Calculated properties

DFT (r2SCAN) run on BSi2As in I-42d (remark: without LO-TO splitting) finished: highest zone-center phonon frequency = 754 cm⁻¹
DFT-PBEsol run on TaNbCuAl3 in R3m, [1-100] axis strained uniaxially by -2% (remark: without LO-TO splitting) finished: highest zone-center phonon frequency = 564 cm⁻¹
DFT (r2SCAN) run on Cs4Mg2Cd2As3P in Fmm2 (remark: without LO-TO splitting) finished: highest zone-center phonon frequency = 269 cm⁻¹
DFT-PBEsol run on ordered NbGa0.5Al1.5 in R-3m (remark: without LO-TO splitting) finished: highest zone-center phonon frequency = 541 cm⁻¹
DFT (r2SCAN) run on ordered PbSe0.8Te0.2 in R-3m (remark: without LO-TO splitting) finished: highest zone-center phonon frequency = 147 cm⁻¹
DFT-PBEsol run on Co4P4SeS3 in R3, biaxial ε_∥ = +2.4%, (10-10) plane (remark: without LO-TO splitting) finished: highest zone-center phonon frequency = 453 cm⁻¹
GFN1-xTB (tight binding) run on TiPd7 in Fm-3m, biaxial ε_∥ = +1.5%, (001) plane (remark: without LO-TO splitting) finished: highest zone-center phonon frequency = 208 cm⁻¹
DFT (LDA) run on FeSi in Pm-3m, biaxial ε_∥ = +3%, (001) plane (remark: without LO-TO splitting) finished: highest zone-center phonon frequency = 297 cm⁻¹ [lab value: unstrained FeSi (cubic B20, P213): highest zone-centre phonon 454 cm⁻¹ (single crystal, 4 K, far-infrared reflectivity)]